Simulation summary

Within PBE+U, Ca3VRuO7 in I4mm is found to have a volume of 12.2 A^3/atom.

RuMoSe₂Te₂ in P2/m, no. 10 (4 GPa) was studied in DFT (LDA), where its volume equals 20.5 A^3/atom.

As measured, unstrained MgSnN2 (alloy, Fm-3m) has a band gap of 2.3 eV. magnesium tin nitride in R3m, no. 160 (keeping the MgGeN₂ lattice) was studied in DFT-HSE06, where its calculated E_gap equals 1.48 eV.

Experimentally, MnNi3 (Pm-3m) has a volume of 11.60 Å³/atom (diffraction). Within DFT-PBE, Cu3Au-type MnNi₃ is found to have a volume of 11.3 A^3/atom.

ordered Cd₀.₂Zn₀.₈Te in I-4m2, no. 119 was studied in DFT-PBE, where its direction-averaged hole mass mh (harmonic mean) equals 0.170 m0.

Within PBE+U, Gd2MnGa8 in P4/mmm is found to have a magnetic moment of 1.08 μB per atom.

ordered Si₀.₅Ge₂.₅C in P3m1, no. 156 was studied in PET-OMat-S (machine-learned potential) (remark: doubtful: it includes the strain energy of another functional's geometry), where its formation enthalpy equals 0.43 eV per atom.

PbSiSb₂ in P3m1, no. 156 was studied in DFT-PBE, where its DOS within ~0.2 eV of EF equals 0.239 states/eV per atom.

Within DFT-r2SCAN, an atomically thin sheet of ordered Hf₀.₅Zr₀.₂₅Ti₀.₂₅NBr (biaxial strain ε∥ = +0.75%) is found to have an average nearest-neighbour interatomic distance of 2.282 angstrom, a z_max − z_min of the atomic positions of 5.769 angstrom, a shortest N nearest-neighbour distance of 2.006 angstrom and a d_max from N to its first coordination shell of 2.190 angstrom.

HfPbSr₂O₆ in Pmm2, no. 25 was studied in MS2, where its calculated lowest direct bandgap equals 1.389 eV.

sudburyite (PdSb) in P63/mmc was studied in DFT (LDA), where its DOS within ~0.2 eV of EF equals 0.429 states/eV per atom and its average vF equals 8.210 10⁵ m/s.

ZnCdMgO₃ in P3m1, no. 156 was studied in DFT-PBEsol, where its unit-cell parameter a equals 3.343 angstrom, its c-axis length equals 16.34 angstrom, its volumetric mass density equals 5.251 g cm⁻³ and its average nearest-neighbour interatomic distance equals 2.012 angstrom.

ordered In₀.₅Al₀.₅As₀.₅Sb₀.₂₅P₀.₂₅ in P1, no. 1 (P1 configuration, 67% heteroatomic pairs) was studied in DFT-PBEsol (remark: doubtful), where its direction-averaged hole mass mh (harmonic mean) equals 0.112 m0.

Within PET-OMAD-S (machine-learned potential), CaMgSi in P4/nmm is found to have a bulk modulus B of 49 GPa.

Within DFT-r2SCAN, ordered In₀.₅Al₀.₅P₀.₅As₀.₅ in R3m, no. 160 is found to have a volume of 24.3 A^3/atom.

Within HSE06@PBE, InAlGa2Se6 in Cm is found to have a calculated lowest direct bandgap of 1.680 eV.

delta-molybdenum mononitride in P6₃mc, no. 186 ((0001) biaxial strain, ε = -0.8%) was studied in PET-OMat-S (machine-learned potential), where its strain-induced change in total energy equals 2.016 meV atom⁻¹ and its average in-plane normal stress (+ tensile, − compressive) equals -4.007 GPa.

Ta₂LiAgS₆ in Cmmm, no. 65 was studied in MACE-MPA-0 (machine-learned potential), where its volume equals 20.7 A^3/atom.

In the lab, SiO2 (amorphous) shows an electron mass of 0.5 m_e (film, tunnelling effective mass, thermally grown thin oxide, Fowler-Nordheim tunnelling). β-tridymite SiO2 in P63/mmc was studied in GLLB-SC, where its average electron effective mass equals 0.62 m0.

Within B3LYP, ordered CdSn₀.₅Ge₀.₅O₃ in R3, no. 146 (keeping the Zn₂SnGeO₆ lattice) is found to have a calculated E_gap of 3.42 eV.

Experiment gives Ta2N (phase not stated) a formation enthalpy of -65 kcal/mol (298 K). Ta2N in I41/amd was studied in DFT-PBEsol, where its formation enthalpy equals -0.98 eV per atom.

Within DFT (LDA), ordered CoGe₀.₅Si₀.₅ in P2₁, no. 4 (uniaxial [100] strain of +0.75%) is found to have a calculated E_gap of 0.00 eV.

Within DFT-HSE06, cubic perovskite MoBaO₃ is found to have a calculated E_gap of 0.00 eV.

NiSi2 in Fm-3m (+3% uniaxial strain along [001]) was studied in DFT (LDA), where its lowest zone-center optical phonon frequency (negative if imaginary) equals 304.9 cm⁻¹.

Within DFT-PBEsol, magnesium orthostannate in Pbam, no. 55 is found to have a volume of 11.2 A^3/atom.

Within DFT-PBEsol, ordered Ba₀.₅Sr₀.₅ZrO₃ in Amm2, no. 38 is found to have a formation enthalpy of -3.37 eV per atom.

InSc₂N₃ in C2/c, no. 15 was studied in SevenNet-0 (machine-learned potential), where its energy relative to the Immm ordering equals -2.298 meV atom⁻¹.

Within DFT (LDA), RuTa₂N₃ in P-6, no. 174 is found to have a volume of 10.8 A^3/atom.

ordered YIn₁.₅Al₀.₅N₃ in Cm, no. 8 was studied in PET-MAD-S 1.6 (machine-learned potential), where its formation enthalpy equals -0.78 eV per atom.

Bi₂Mg₂Sr in P-3m1, no. 164 was studied in PBEsol+D3(BJ), where its direction-averaged hole mass mh (harmonic mean) equals 0.086 m0.

Within DFT-PBEsol, ordered Sn₀.₅Ge₀.₂₅Si₀.₂₅O₂ in Cmmm, no. 65 is found to have a shear modulus (VRH average) of 116.6 GPa and a VRH Young's modulus of 298.4 GPa.

AlB3N4 in Imm2 was studied in rev-vdW-DF2 (remark: doubtful), where its direction-averaged hole mass mh (harmonic mean) equals 1.123 m0.